Calculated properties

According to PET-MAD-S 1.6 (machine-learned potential), GaAl₃As₂Bi₂ (space group P3m1) has a B0 of 53 GPa.

At the r²SCAN level, LaPt (space group P63/mmc) shows a mean density of states in a window of roughly ±0.2 eV centred on EF of 0.544 states/eV per atom, an average vF of 5.561 10⁵ m/s, a direction-averaged Drude plasma frequency of 4.494 eV, an unscreened plasma energy in the basal plane of 3.788 eV, an intraband plasma energy for polarisation parallel to the c axis of 5.646 eV and a ⟨ρλ⟩ (orientational average) of 15.39 10⁻¹⁶ Ω m².

According to r²SCAN, MoTi8 (space group I4/mmm) has a ΔHf of 0.06 eV per atom.

At the PBEsol level, chalcopyrite LiInTe₂ ((110) plane strained biaxially by +0.8%) (remark: without LO-TO splitting) shows a highest-frequency Γ mode without LO–TO splitting of 324 cm⁻¹.

At the r²SCAN level, MgIr₂Ga (space group P4/mmm) ((100) plane strained biaxially by +0.75%) shows a mean density of states in a window of roughly ±0.2 eV centred on EF of 0.254 states/eV per atom, an average vF of 9.464 10⁵ m/s, a strain energy of 1.823 meV/atom and a direction-averaged in-plane stress σip (positive for tension) of 2.785 GPa.

According to PBEsol, Rb₂Mg₃GeP₄ (space group C222) has a ΔHf of -0.52 eV per atom.

According to PBEsol, ZrSc7Bi4 (space group I-42m) has a lowest zone-centre optic mode frequency (negative when imaginary) of 58.71 cm⁻¹.

According to HSE06+D3, antimonselite (Sb₂Se₃) ((010) plane strained biaxially by -1%) has a calculated band gap Eg of 1.37 eV. Experimentally, unstrained Sb2Se3 (orthorhombic, (Sb2Se3)n ribbons along c, Pnma) has a band gap of 1.29 eV (single crystal, 300 K, optical absorption).

At the DD-r2SCANH level, Al₄GaSb₄As (space group Imm2) shows a calculated Eg (direct) of 1.427 eV.

According to LAK, Ta₂Mo₅ (space group I4/mmm) (remark: doubtful: it includes the strain energy of another functional's geometry) has a ΔHf of -0.07 eV per atom.

According to r²SCAN, In4Al2AsSb5 (space group P3m1) (+2% biaxial strain in the (0001) plane) has a strain energy of 7.874 meV/atom and a direction-averaged in-plane stress σip (positive for tension) of 1.904 GPa.

According to rMS-RPBEl, IrRh7 (space group Fm-3m) has a mean density of states in a window of roughly ±0.2 eV centred on EF of 1.229 states/eV per atom.

At the PBEsol+D3 level, MgAs₂ (space group I4₁22) shows a cell volume per atom of 23.0 Å3/atom.

According to LDA, Zr2TiN3 (space group Immm) has a mean density of states in a window of roughly ±0.2 eV centred on EF of 0.406 states/eV per atom.

According to r²SCAN, pyrochlore Lu₂Ti₂O₇ (under uniaxial strain of +0.5% in the [001] direction) has a cell volume per atom of 11.4 Å3/atom.

At the MACE-MPA-0 (machine-learned potential) level, HfFeIrGa (space group F4̄3m) shows a B0 of 184 GPa.